r2SCAN+SOC run on Ti2Se (space group #194), same cell size and shape as Zr2Se finished: average DOS within approximately ±0.2 eV of the Fermi level = 1.032 states/eV per atom
r²SCAN run on L12 Pt3Ag (space group Pm-3m) (remark: doubtful) finished: Fermi velocity averaged over the Fermi surface = 4.140 10⁵ m/s
GGA-PBEsol run on NaAcSeTe (space group #160) finished: bulk modulus K = 29 GPa
GGA-PBEsol run on Ag4Co (space group I4/m) finished: net magnetic moment μ = 0.33 μB per atom
LDA run on Cu5NiCo2 (space group I4/mmm) (remark: doubtful: it includes the strain energy of another functional's geometry) finished: formation enthalpy = 0.20 eV/atom
GGA-PBEsol run on Ge3Si11 (space group R3m), +2.4% uniaxial strain along [1-100], other dimensions held finished: E_strain = 6.304 meV atom⁻¹, uniaxial stress (tension positive) = 4.029 GPa
MACE-MPA-0 (machine-learned potential) run on Y6Cr2InN3 (space group #12) (remark: not the ground state) finished: shear sound speed (polycrystalline) = 2.397 km/s, Debye characteristic temperature from elastic data = 291.9 K
HSE06 run on MgTe (space group Fm-3m), +1% biaxial strain in the (001) plane finished: theoretical min. direct gap = 2.894 eV; vs experimental value: unstrained MgTe (zincblende, F-43m): band gap = 3.4 eV (direct, low temperature)
GGA-PBEsol run on LaAgCdSb2 (space group #156), [11-20]–[1-100] shear strain: +4.5% finished: E_strain = 5.339 meV atom⁻¹, shear stress τ = 1.380 GPa
r²SCAN run on Nb4B2SnTe (space group P-6m2) finished: lattice parameter along the a axis = 3.419 angstrom, c = 13.17 angstrom, ρ = 7.966 g cm⁻³, average nearest-neighbour interatomic distance = 2.441 angstrom, shortest B–neighbor distance in the first coordination shell = 2.281 angstrom, maximum distance from B to its first-shell neighbors = 2.292 angstrom
LDA run on Sc2ZrZn3 (space group #123) finished: average DOS within approximately ±0.2 eV of the Fermi level = 0.974 states/eV per atom
GGA-PBEsol run on AlB2P2As (space group Imm2), -0.5% biaxial strain in the (100) plane finished: volume per atom = 14.8 Å³ per atom
r²SCAN run on TiFeCoSi (space group #216), -0.75% (001) biaxial strain finished: lowest q = 0 optical phonon frequency ν_opt (minus sign if imaginary) = 247.1 cm-1
r²SCAN run on bcc tantalum metal finished: volume per atom = 18.0 Å³ per atom; vs experimental value: volume = 18.01 Å³/atom (diffraction)
GGA-PBEsol run on YIrSi3 (space group I4mm) finished: lowest q = 0 optical phonon frequency ν_opt (minus sign if imaginary) = 111.7 cm-1
PET-OMat-S (machine-learned potential) run on Ba2BiTaO6 (space group R-3), +1% biaxial strain in the (10-10) plane finished: volume per atom = 16.3 Å³ per atom
evGW0@r2SCAN run on Na3H2F (space group #139) finished: theoretical min. direct gap = 8.435 eV
PET-OMat-S (machine-learned potential) run on LaY5Al4 (space group P4/mmm) finished: lowest q = 0 optical phonon frequency ν_opt (minus sign if imaginary) = 52.58 cm-1
PET-OMAD-S (machine-learned potential) run on In2Ga3As4Sb (space group R3m) finished: formation enthalpy = -0.18 eV/atom
SG4 run on TiRh2In (space group #225) finished: average DOS within approximately ±0.2 eV of the Fermi level = 0.924 states/eV per atom, Fermi velocity averaged over the Fermi surface = 2.479 10⁵ m/s
PET-OMAD-S (machine-learned potential) run on SnSi3 (space group #164), +4.5% [0001] uniaxial strain finished: volume per atom = 23.9 Å³ per atom
LDA run on Ba2Zn2AsSbF2 (space group #99) finished: formation enthalpy = -1.92 eV/atom
r²SCAN run on IrPtSn4 (space group #123) finished: volume per atom = 22.0 Å³ per atom
r²SCAN run on aluminium sulfide (space group #44) (remark: without LO-TO splitting) finished: highest-frequency Γ mode without LO–TO splitting = 511 cm-1